DFT results

1. NbTaMo4 [Cmmm]: hybrid DFT (HSE06) (remark: without LO-TO splitting) highest zone-center phonon 290 cm-1
2. CdHg4Te5 [I-4]: Stillinger-Weber (force field) (remark: without LO-TO splitting) highest zone-center phonon 186 cm-1 [expt.: Hg0.8Cd0.2Te (alloy, F-43m): highest zone-centre phonon 154.2 cm⁻¹ (film, 30 K, far-infrared reflectivity)]
3. B3Al2P2Sb3 [R3m]: DFT (PBEsol) (remark: without LO-TO splitting) highest zone-center phonon 679 cm-1
4. Zr2AgAl [P4/mmm]: DFT (PBEsol) (remark: without LO-TO splitting) highest zone-center phonon 302 cm-1
5. Sr3TaVO8 [R3m]: HISS (remark: without LO-TO splitting) highest zone-center phonon 966 cm-1
6. Ga4B3Sb7 [R3m]: PET-OMAD-S (machine-learned potential) (remark: without LO-TO splitting) highest zone-center phonon 541 cm-1
7. B2NP [P3m1]: DFT (r2SCAN) (remark: without LO-TO splitting) highest zone-center phonon 970 cm-1
8. ZrPdIn2 [P4/mmm]: DFT (PBEsol) (remark: without LO-TO splitting) highest zone-center phonon 182 cm-1
9. Sc2Ti3Ir [R-3m]: DFT (r2SCAN) (remark: without LO-TO splitting) highest zone-center phonon 273 cm-1
10. CaCuSb [P63/mmc]: HISS (remark: without LO-TO splitting) highest zone-center phonon 228 cm-1
11. MoCu2Al [P4/mmm]: DFT (PBEsol) (remark: without LO-TO splitting) highest zone-center phonon 368 cm-1
12. AgSbS [Pmn21]: hybrid DFT (HSE06) (remark: without LO-TO splitting) highest zone-center phonon 334 cm-1